With HSE06+D3, we obtain for C6H4N2O4 in P21/c (at 1.5 GPa) a unit-cell parameter a of 5.450 Å, a length of lattice vector b of 5.324 Å, a lattice constant c of 11.62 Å, a density ρ of 1.819 g/cm3, a mean nearest-neighbour distance of 1.170 Å and a minimum first-shell distance around O of 1.221 Å. As measured, C6H4N2O4 (P21/c) has a = 5.684 Å (single crystal, single-crystal diffraction, on the paper's own axes).
Calculations on CdZnCsBO$_3$Cl$_2$ in #146 (under 1.5 GPa pressure) with HSE yield a unit-cell parameter a of 5.130 Å, a lattice constant c of 28.38 Å, a density ρ of 3.393 g/cm3, a mean nearest-neighbour distance of 1.962 Å, a minimum first-shell distance around Cl of 2.250 Å and a maximum distance from Cl to its first-shell neighbors of 2.438 Å.
With r²SCAN, we obtain for NiCaN in #123 (+1.6% uniaxial strain parallel to [001]) a unit-cell parameter a of 3.557 Å, a lattice constant c of 3.569 Å, a density ρ of 4.148 g/cm3, a mean nearest-neighbour distance of 2.028 Å, a minimum first-shell distance around Ca of 2.515 Å and a maximum distance from Ca to its first-shell neighbors of 2.515 Å.
Calculations on Zr3GaN in Cmcm (-1% uniaxial strain along [001]) with r²SCAN yield a unit-cell parameter a of 3.407 Å, a length of lattice vector b of 11.45 Å, a lattice constant c of 8.761 Å, a density ρ of 6.948 g/cm3, a mean nearest-neighbour distance of 2.380 Å and a minimum first-shell distance around Ga of 2.803 Å.
Calculations on antifluorite Mg$_2$Ge with r²SCAN yield a unit-cell parameter a of 6.355 Å, a density ρ of 3.138 g/cm3 and a mean nearest-neighbour distance of 2.752 Å. Experiment gives it a = 6.389 Å (anti-fluorite, 298 K) and a density of 3.09 g/cm³ (cubic).
With r²SCAN, we obtain for CoLaAs in #109 a unit-cell parameter a of 4.160 Å, a lattice constant c of 14.08 Å, a density ρ of 7.434 g/cm3 and a mean nearest-neighbour distance of 2.602 Å.
With r2SCAN+rVV10, we obtain for SnGeO$_3$ in #148 (-1% uniaxial strain parallel to [11$\bar{2}$0]) a unit-cell parameter a of 4.932 Å, a lattice constant c of 20.79 Å, a density ρ of 5.481 g/cm3, a mean nearest-neighbour distance of 1.932 Å, a minimum first-shell distance around O of 1.879 Å and a maximum distance from O to its first-shell neighbors of 1.891 Å.
With GGA-PBEsol, we obtain for NiCoFe$_2$Ge$_8$ in #71 ((010) in-plane biaxial strain of -0.8%) a unit-cell parameter a of 6.033 Å, a length of lattice vector b of 8.069 Å, a lattice constant c of 7.990 Å, a density ρ of 6.920 g/cm3, a mean nearest-neighbour distance of 2.271 Å and a minimum first-shell distance around Ni of 2.294 Å.